Computed values

Rh₂Sc₇Te₂ [Imm2, no. 44] by r2SCAN+rVV10 → shear modulus G 36 GPa, elastic modulus (E) 95 GPa
eta2-AlCu, (31-3) surface plane by r2SCAN+rVV10 → surface energy per unit area 1.6 J m-2
C₃Ga₂V₅ [R-3m, no. 166], (01-12) surface plane by PBEsol → surface energy per unit area 2.2 J m-2
Be₂ZnZr₂ [Cmmm, no. 65] by r2SCAN → calculated density 5.70 g/cm³, E_compound − E_competing phases -2 meV atom⁻¹, cohesive energy (E_coh) 4.34 eV/atom, Fermi-level density of states 0.49 per eV per atom
C₂UV [Pnma, no. 62], (212) surface plane by r2SCAN → surface energy per unit area 2.7 J m-2
L21 AlNbRu₂, (111) surface plane by r2SCAN → surface energy per unit area 3.3 J m-2
Mg₃MoO₆ [R-3, no. 148], element: O, temperature: 1200, vacancies: 2 by PET-MAD corrected by r2SCAN, by classical dynamics (remark: an upper limit) → log₁₀ Dtr of O (or upper bound) at 1200 K for a vacancy fraction of 2% on its sublattice (classical MD, DFT-corrected potential) -8.37 cm²/s, log₁₀ σ_O (ionic, 1200 K, 2% of O sites vacant, value or upper limit) -2.86 log₁₀ of S/cm
Zr2Al4C5 [R-3m], interstitial Si by r2SCAN → change in cell volume induced by one extra silicon atom 1.6 Å3, net cell magnetic moment change ΔM for one added Si atom 0.00 Bohr magnetons
Ag₂BiCuO₄ [P1, no. 1], (111) surface plane by r2SCAN → surface energy per unit area 0.7 J m-2
CdCu₂S₂SnTe₂ [Fmm2, no. 42], (011) surface plane by r2SCAN → surface energy per unit area 0.3 J m-2
beta-beryllium oxide by r2SCAN+rVV10 → average volume per atom 7 Å³ per atom [measured: volume = 6.97 Å³/atom (diffraction)]
B₂FeMn [Amm2, no. 38], (111) surface plane by the study of adsorption in BEEF-vdW (on RPBE's structures) → standard deviation of the hydrogen adsorption energy over the BEEF-vdW ensemble 0.06 eV, BEEF-vdW ensemble standard deviation of the CO adsorption energy 0.12 eV, BEEF-vdW ensemble uncertainty in the adsorption energy difference between H and CO 0.11 eV
Ga₂Sm [P6/mmm, no. 191] by r2SCAN → shear modulus G 64 GPa, elastic modulus (E) 151 GPa
O₃SnZr [Pbam, no. 55] by HSE06, of the electrons alone, at long wavelengths → n_max − n_min 0.077, refractive index 2.291
Ba2P2O7 [Pnma] by r2SCAN+rVV10 → hole polaron level depth (ε_pol − E_VBM) 2.13 eV, STH binding energy 0.692 eV
GeSbZr [P4/nmm, no. 129], (101) surface plane by r2SCAN → Ead (intact H₂O, r2SCAN) -1.17 eV
CuRhSr₂ [R3m, no. 160], (0001) surface plane by RPA, on RPBE's structures → adsorption energy of CO in the random phase approximation -0.30 eV
Ca₃Ni₁₄Si [Cmmm, no. 65] by r2SCAN → calculated density 6.70 g/cm³, E_compound − E_competing phases 8 meV atom⁻¹, cohesive energy (E_coh) 4.40 eV/atom, Fermi-level density of states 0.77 per eV per atom
Br₆Cs₂HgPd [I4/mmm, no. 139] by r2SCAN+rVV10 → average volume per atom 33 Å³ per atom
Cu₅O₁₃Sc₅ [P1, no. 1] by r2SCAN → calculated density 4.69 g/cm³, E_compound − E_competing phases 59 meV atom⁻¹, cohesive energy (E_coh) 5.70 eV/atom
Ti2RhAl [I4/mmm], (100) surface by r2SCAN → vacuum work function 4.0 eV
scheelite YLF, (213) surface plane by r2SCAN → surface energy per unit area 0.7 J m-2
O₄PtV [I4₁md, no. 109] by HSE06 → computed direct band gap 2.36 eV
alpha-lead orthovanadate by r2SCAN → incompressibility 38 GPa